First-principles data

We ran r²SCAN+U on the sodium nickel iron oxide Na2NiFeO4 (I-4, tetragonal) and found that its formation energy from the elements is -1.49 eV atom⁻¹.
When the lithium nickel manganese oxide Li2NiMn2O6 (C2/m, monoclinic) is calculated with DFT (r2SCAN), the volume per atom is 9.3 Å^3/atom. Experiment gives Li2NiMn2O6 (Cmce) a volume of 9.74 Å³/atom (diffraction).
When WNbI2Cl4 (P-1, triclinic) is calculated with r²SCAN+U+rVV10, the magnetic moment per atom is 0.00 μB/atom.
When Na3MnNbO5 (P-1) is calculated with r²SCAN+U, the volume per atom is 11.7 Å^3/atom.